formula & symmetry & system & theory & volume [Å3/atom] & experimental value \\
\hline
CsNaMg2As2 & P4mm & - & GGA-PBEsol & 28.3 & - \\
ZrPt2S2Te4 & P3m1 & +0.75% biaxial strain in the (0001) plane & LDA & 22.5 & - \\
Y$_{4}$Se$_{3}$STe$_{2}$ & C2 & - & LDA & 29.6 & - \\
CuRuZrSc & F-43m & - & GGA-PBEsol & 16.6 & - \\
Be$_{2}$PN$_{3}$ & Cmc2$_{1}$ & pressure: 10 GPa & AM05 & 7.5 & - \\
TiWRu4Al2 & P4/mmm & - & HSE06 & 13.8 & - \\
Sn$_{3}$Ni$_{2}$Cu$_{4}$Sb$_{3}$ & R32 & +3% (11-20) biaxial strain & r²SCAN & 18.7 & - \\
Zn$_{2}$RhTa & P4mm & - & HSE12 & 15.0 & - \\
Ba & Im-3m & - & LDA & 54.1 & volume = 62.50 Å³/atom (5 K, diffraction) \\
α-MgSO$_{4}$ & - & pressure: 2.5 GPa & PET-OMAD-S (machine-learned potential) & 10.7 & MgSO4 (Cmcm) at ambient pressure: volume = 11.03 Å³/atom (300 K, diffraction) \\
TiBaS$_{3}$ & Cmmm & - & GGA-PBEsol & 21.7 & TiBaS3 (P63/mmc): volume = 22.92 Å³/atom (diffraction) \\
In2O3 & C2/m & -3% uniaxial strain along [100] & GGA-PBEsol & 12.2 & unstrained In2O3 (R-3c): volume = 12.61 Å³/atom (diffraction) \\